Simulation summary

MgZr$_{3}$Mn$_{2}$ (P4/mmm, no. 123)
functional: DFT-r2SCAN
elastic stiffness constant C$_{11}$: 141 GPa
elastic stiffness constant C$_{12}$: 24.5 GPa
elastic stiffness constant C$_{13}$: 55.1 GPa
elastic stiffness constant C$_{33}$: 111 GPa
elastic stiffness constant C$_{44}$: 60.5 GPa
elastic stiffness constant C$_{66}$: 23.9 GPa

Pd$_{5}$AuP (P4/mmm, no. 123)
functional: DFT-r2SCAN
orbital-resolved DOS at E$_{F}$ for Pd 4d (eV⁻¹ per Pd atom): 0.32
orbital-resolved DOS at E$_{F}$ for Au 5d (eV⁻¹ per Au atom): 0.28
orbital-resolved DOS at E$_{F}$ for P 3p (eV⁻¹ per P atom): 0.42

Co$_{2}$NiCu (R$\bar{3}$m, no. 166)
functional: DFT-r2SCAN
DOS at E$_{F}$: 0.85 per eV per atom

Rb$_{2}$Mn$_{3}$Se$_{4}$ (Ibam, no. 72)
functional: r²SCAN+rVV10
occupation n_4p per Rb atom: 6.0
band center ε_4p − E$_{VBM}$ of occupied Rb states: -10.97 eV
occupation n_3d per Mn atom: 5.4
band center ε_3d − E$_{VBM}$ of occupied Mn states: -2.49 eV
occupation n_4p per Se atom: 5.1
band center ε_4p − E$_{VBM}$ of occupied Se states: -2.32 eV

LaHfGa (P4/nmm)
functional: DFT-r2SCAN
volume: 26.0 Å³ per atom

RhVO4 (I41md)
functional: DFT-r2SCAN
rhodium electric field gradient (V$_{zz}$): -4.82 ×10²¹ V/m²
η$_{Q}$(Rh): 0.64
vanadium electric field gradient (V$_{zz}$): 5.80 ×10²¹ V/m²
η$_{Q}$(V): 0.26
size of the V NMR quadrupolar coupling C$_{Q}$: 7.29 MHz
highest pure quadrupole resonance frequency of vanadium: 1.55 MHz

Pd$_{6}$Ag$_{2}$Sn (C2/m, no. 12)
functional: DFT-r2SCAN
calculated electronic band gap E$_{g}$ with SOC included: 0.00 eV

Bi$_{2}$ZnF$_{8}$ (C2/m, no. 12)
functional: r²SCAN shifted to the HSE06 gap
n (λ = 589 nm, E at 7° to c): 1.72
refractive index along the b axis at 589 nm: 1.72
refractive index at 589 nm nearly parallel to a*: 1.74

4H-SrMnO3 (P63/mmc)
functional: r²SCAN+U
modulus of rigidity (G): 81.5 GPa
Young modulus: 205 GPa
Poisson's ratio: 0.26
density ρ: 5.42 g/cc
hydrostatic bulk modulus: 140 GPa
elastic anisotropy index Aᵁ: 0.27
measured: bulk modulus 136 GPa (4-layer polytype, powder, compression in nitrogen medium to 40 GPa)

CaMgCu (Cmcm, no. 63)
functional: DFT-r2SCAN
Bader volume averaged over Ca sites: 16.3 Å^3
Bader volume averaged over Mg sites: 12.8 Å^3
Bader volume averaged over Cu sites: 39.3 Å^3

lead titanate (C2/m, no. 12)
functional: r²SCAN with spin–orbit coupling
SOC-corrected r2SCAN band gap: 2.59 eV

ordered Zr$_{3}$In$_{0.5}$Ga$_{0.5}$ (P4/mmm, no. 123)
functional: DFT-r2SCAN
hyperbolic bandwidth: 0.00 eV
avg. Im ε$_{inter}$ for λ from 800 to 2500 nm: 50

Sc$_{3}$Cu$_{2}$Si$_{4}$ (C2/m, no. 12)
functional: DFT-r2SCAN
formation energy per atom: -0.67 eV/atom

Pb$_{2}$GdAl$_{3}$O$_{8}$ (Pn$\bar{3}$m, no. 224)
functional: DFT-r2SCAN
energy above hull (E$_{hull}$): 22 meV/atom
E$_{coh}$: 5.88 eV/atom
density ρ: 6.08 g/cc
DFT+SOC formation energy: -2.758 eV/atom

C$_{14}$H$_{10}$FN$_{3}$O (P$\bar{1}$, no. 2)
functional: r²SCAN+rVV10
Bader volume averaged over C sites: 10.0 Å^3
Bader volume averaged over H sites: 5.8 Å^3
Bader volume averaged over O sites: 17.5 Å^3
Bader volume averaged over N sites: 13.0 Å^3
Bader volume averaged over F sites: 16.5 Å^3

Mg3Ag7In2 (I4/mmm)
functional: DFT-r2SCAN
ρλ along the worst axis: 14.9 ×10⁻¹⁶ Ω m²

Sr3Pd7Sn2 (R-3m)
functional: DFT-r2SCAN
bulk modulus K: 87 GPa

Li$_{2}$H$_{2}$Te (Immm, no. 71)
functional: DFT-r2SCAN
volume: 15.2 Å³ per atom

Ag$_{3}$ZnF$_{7}$ (Cm, no. 8)
functional: r²SCAN shifted to the HSE06 gap
calculated offset of the absorption onset above the band gap: 0.05 eV
lowest photon energy with direct absorption coefficient α$_{dir}$ ≥ 10 μm⁻¹: 1.66 eV
direct-transition absorption coefficient α(589 nm): 0.0073 per μm
ideal PCE at 0.5 μm absorber thickness (direct transitions only): 24.5 %

Ba$_{2}$AcPuO$_{6}$ (P2$_{1}$/c, no. 14)
functional: DFT-r2SCAN
Pu–O nearest-neighbor distance: 2.14 Å
Ac–O nearest-neighbor distance: 2.47 Å
Ba–O nearest-neighbor distance: 2.67 Å

FeUBr$_{6}$ (C2/m, no. 12)
functional: r²SCAN+U+rVV10
magnitude of m$_{s}$(Fe) with SOC: 3.64 μB
magnitude of m$_{s}$(U) with SOC: 1.82 μB

VFeB4 (P6/mmm)
functional: DFT-r2SCAN
Bader volume averaged over V sites: 7.9 Å^3
Bader volume averaged over Fe sites: 8.4 Å^3
Bader volume averaged over B sites: 7.4 Å^3

SrCoZn$_{3}$ (Pm$\bar{3}$m, no. 221)
functional: DFT-r2SCAN
L* (CIELAB colour): 75
a* coordinate in CIELAB color space: 5
CIELAB b*: 11
colour coordinate C* (CIELAB): 12

Y$_{4}$AgTe$_{2}$Se (P2/m, no. 10)
functional: r²SCAN+rVV10
Ag–Y nearest-neighbor distance: 2.90 Å
Y–Se nearest-neighbor distance: 2.91 Å
Y–Te nearest-neighbor distance: 3.09 Å